Formula  Symmetry  System  Method  Result  experimental value
Ca₅Ge₃O  #69  In replacing Ge (site 3 of 3), substitution level 1/12  DFT-PBEsol  lattice parameter along the a axis 10.86 Å; b lattice parameter 10.97 Å; cell length c 14.57 Å; mean dopant–nearest-neighbour distance 2.620 Å; relative change in volume per atom 1.305 %  -
Ag3VTe4  Pmn21  Br substituting for Te (site 3 of 3), 1 in 16  DFT (r2SCAN)  lattice parameter along the a axis 8.565 Å; b lattice parameter 7.780 Å; cell length c 7.329 Å; relative change in volume per atom -0.767 %  -
ordered Mg₀.₅Cd₀.₅S₀.₇₅Se₀.₂₅  #156  In replacing Cd (next to 1 S and 3 Se), substitution level 1/8  DFT (r2SCAN)  lattice parameter along the a axis 4.134 Å; cell length c 13.58 Å; mean distance between the dopant and its 4 nearest neighbours 2.706 Å; relative change in volume per atom 1.016 %  -
BaZn₂Sb₂  #62  -  DFT (r2SCAN)  lattice parameter along the a axis 10.65 Å; b lattice parameter 4.528 Å; cell length c 11.59 Å  a = 10.539, b = 4.502, c = 11.639 Å (single crystal, single-crystal X-ray diffraction, on the paper's own axes)
Cu₂HgSnSe₂Te₂  #42  -  DFT (r2SCAN)  lattice parameter along the a axis 8.584 Å; b lattice parameter 8.607 Å; cell length c 11.90 Å; theoretical density 6.494 g/cc; average nearest-neighbor distance ⟨dNN⟩ 2.534 Å; average bond length from Hg to its 4 closest atoms 2.775 Å  -
Rb₂Sb₂Al₂O₇  #164  N replacing O (5-fold site), substitution level 1/14  hybrid DFT (HSE06)  lattice parameter along the a axis 5.712 Å; cell length c 8.542 Å; mean distance between the dopant and its 2 nearest neighbours 1.958 Å; relative change in volume per atom 1.074 %  -
Cu₁₄ZnGe  #38  -  DFT (r2SCAN)  lattice parameter along the a axis 8.308 Å; b lattice parameter 5.174 Å; cell length c 8.789 Å  -
Ti₃WCo₂  #123  -  DFT (r2SCAN)  lattice parameter along the a axis 3.040 Å; cell length c 9.053 Å  -
Mo₄Cr₃  #65  -  DFT (r2SCAN)  lattice parameter along the a axis 4.806 Å; b lattice parameter 8.315 Å; cell length c 4.899 Å  -
beta-MoSi2  P6222  Be substituting for Si, 1 in 18  DFT (r2SCAN)  lattice parameter along the a axis 4.600 Å; cell length c 6.488 Å; mean distance between the dopant and its 10 nearest neighbours 2.573 Å; relative change in volume per atom -0.675 %  -
RuRhCoAl₃  #156  Si replacing Al (next to 6 Al, 3 Co, 2 Rh and 3 Ru), substitution level 1/18  DFT (r2SCAN)  lattice parameter along the a axis 4.138 Å; cell length c 5.076 Å; mean distance between the dopant and its 14 nearest neighbours 2.681 Å; relative change in volume per atom -0.505 %  -
BaZn₃Ga  #107  -  DFT (r2SCAN)  lattice parameter along the a axis 4.516 Å; cell length c 10.74 Å  -
YSc₃Sb₄  #65  Zr replacing Sc (site 1 of 2), substitution level 1/12  DFT (r2SCAN)  lattice parameter along the a axis 8.439 Å; b lattice parameter 11.94 Å; cell length c 4.214 Å; mean distance between the dopant and its 6 nearest neighbours 2.923 Å; relative change in volume per atom -0.241 %  -
A15 Nb₃Bi  -  Ag replacing Bi, substitution level 1/8  DFT (r2SCAN)  lattice parameter along the a axis 5.340 Å; mean distance between the dopant and its 12 nearest neighbours 2.952 Å; relative change in volume per atom -0.633 %  -
HfFePdAl  I-4m2  Cd substituting for Al, 1 in 8  DFT-PBEsol  lattice parameter along the a axis 4.372 Å; cell length c 6.220 Å; mean distance between the dopant and its 8 nearest neighbours 2.749 Å; relative change in volume per atom 0.820 %  -
LaHf2Ir2  I4/mmm  Pt substituting for Ir, 5.56% Pt  DFT (r2SCAN)  lattice parameter along the a axis 4.512 Å; cell length c 11.03 Å; mean distance between the dopant and its 5 nearest neighbours 2.694 Å; relative change in volume per atom 0.142 %  -